Ca2Pd3, (110) film, thickness: approx. 9 Å
functional: GGA-PBEsol
density of states within about 0.2 eV of the Fermi level: 0.471 states/eV per atom

Hf2PdSi2 (C2/m), (100) surface, 4.5 Å film
functional: GGA-PBEsol
density of states within about 0.2 eV of the Fermi level: 0.674 states/eV per atom

ordered ZrSe0.75Te1.25 (Pm, monoclinic), sheet, 1-layer
functional: r²SCAN+SOC
density of states within about 0.2 eV of the Fermi level: 0.126 states/eV per atom

Ba5ZnIn2, (010) film, about 7 Å thick (on the ordered crystal's own axes), with La for the outermost Ba
functional: r²SCAN
density of states within about 0.2 eV of the Fermi level: 1.098 states/eV per atom

TiTaNb (100) (I4mm, tetragonal), 6.5 Å slab
functional: MGGAC
remark: doubtful: the cells may differ in a second way, such as a distortion that only some of them made, so their differences needn't come from the stated change
density of states within about 0.2 eV of the Fermi level: 1.087 states/eV per atom

MoPt3 (110) (Pmmm, orthorhombic), 9.0 Å slab
functional: MS-B86bl
density of states within about 0.2 eV of the Fermi level: 0.906 states/eV per atom

Hf2ZrCo3 (P4/mmm, tetragonal)
functional: GGA-PBEsol
density of states within about 0.2 eV of the Fermi level: 1.077 states/eV per atom
spin polarisation near the Fermi level: -14.76 %
shear modulus (Hill average): 43.92 GPa
Young's modulus (Hill average): 120.3 GPa
elastic constant C11: 200.2 GPa
elastic constant C12: 109.5 GPa

ZrInTe (I4/mmm, tetragonal)
functional: GAM
density of states within about 0.2 eV of the Fermi level: 0.477 states/eV per atom

Hf3WC4 (C2/m)
functional: r²SCAN
density of states within about 0.2 eV of the Fermi level: 0.277 states/eV per atom

Rb2LaOsO6 (Fm-3m)
functional: HSE12s
density of states within about 0.2 eV of the Fermi level: 0.408 states/eV per atom

rutile WO2 (P42/mnm)
functional: TASK
remark: doubtful
density of states within about 0.2 eV of the Fermi level: 0.245 states/eV per atom

Mg5HfAg4 (110) (P4/mmm, tetragonal), 4.5 Å slab
functional: r²SCAN
remark: doubtful
density of states within about 0.2 eV of the Fermi level: 0.640 states/eV per atom

MoReS3Te (Pmn2_1, orthorhombic), sheet, 2 layers thick
functional: MS-B86bl
remark: doubtful: the differences between the cells may be largely numerical noise or rounding
density of states within about 0.2 eV of the Fermi level: 0.595 states/eV per atom

TiNbVIr, (110) film, thickness of about 13 Å, with substitution of the outermost Ir by Ru
functional: r²SCAN
density of states within about 0.2 eV of the Fermi level: 0.865 states/eV per atom

Pd4Ag (001) (Immm, orthorhombic), 20.8 Å slab
functional: r²SCAN
density of states within about 0.2 eV of the Fermi level: 1.612 states/eV per atom

La4YSe5 (001) (I4/m, tetragonal), 11.9 Å slab
functional: r²SCAN
remark: doubtful
density of states within about 0.2 eV of the Fermi level: 0.577 states/eV per atom

IrCoGe2 (P4/mmm), (110) surface, 8.2 Å film
functional: GGA-PBEsol
density of states within about 0.2 eV of the Fermi level: 0.696 states/eV per atom
largest spin moment on one atom: 0.000 μB

Cu2GeSeTe2 (Imm2, orthorhombic)
functional: TM
density of states within about 0.2 eV of the Fermi level: 0.237 states/eV per atom

TaNb4CN4 (110) (I4mm, tetragonal), 8.8 Å slab
functional: GGA-PBEsol
density of states within about 0.2 eV of the Fermi level: 0.484 states/eV per atom

TiPdSi (10-10) (P-62m, hexagonal), 3.7 Å slab
functional: r²SCAN+SOC
density of states within about 0.2 eV of the Fermi level: 1.121 states/eV per atom

YWO4 (Cmmm), (010) surface, 6.9 Å film
functional: GGA-PBEsol
density of states within about 0.2 eV of the Fermi level: 0.667 states/eV per atom

Zr5Ru (100) (C2/m, monoclinic), 20.5 Å slab
functional: r²SCAN
density of states within about 0.2 eV of the Fermi level: 1.162 states/eV per atom

SrPtCuAl5 (010) (Imm2, orthorhombic), 10.9 Å slab
functional: HSE
density of states within about 0.2 eV of the Fermi level: 0.308 states/eV per atom

Rh2CoSb (I4/mmm, tetragonal)
functional: GGA-PBEsol
density of states within about 0.2 eV of the Fermi level: 0.557 states/eV per atom
mean Fermi velocity: 3.774 10⁵ m/s
spin polarisation near the Fermi level: -24.93 %
largest spin moment on one atom: 1.597 μB
lab value: ordered moment = 1.95 μB (single crystal, for Co, 25 K, XMCD sum rules)

TaNbCN (11-20) (P3m1, trigonal), 8.9 Å slab
functional: GGA-PBEsol
density of states within about 0.2 eV of the Fermi level: 0.571 states/eV per atom

MgPt2Ga (10-10) (P6_3/mmc, hexagonal), 11.0 Å slab
functional: r²SCAN
density of states within about 0.2 eV of the Fermi level: 0.378 states/eV per atom

La3RuIn (10-10) (P6_3/mmc, hexagonal), 19.5 Å slab
functional: r²SCAN+rVV10
density of states within about 0.2 eV of the Fermi level: 0.669 states/eV per atom

CaHg2 (11-20) (P6/mmm, hexagonal), 7.3 Å slab
functional: GGA-PBEsol
remark: doubtful
density of states within about 0.2 eV of the Fermi level: 0.837 states/eV per atom

Ag4Si (110) (P-42_1c, tetragonal), 7.7 Å slab
functional: GGA-PBEsol
remark: doubtful
density of states within about 0.2 eV of the Fermi level: 0.256 states/eV per atom

La2Pd6B (0001) (R-3m, rhombohedral), 15.4 Å slab
functional: HSEsol
density of states within about 0.2 eV of the Fermi level: 0.222 states/eV per atom

NiS2 (100) (Pnnm, orthorhombic), 18.1 Å slab
functional: r²SCAN
density of states within about 0.2 eV of the Fermi level: 0.717 states/eV per atom

Y3N2 (11-20) (R-3m, rhombohedral), 3.5 Å slab
functional: HSE
density of states within about 0.2 eV of the Fermi level: 0.676 states/eV per atom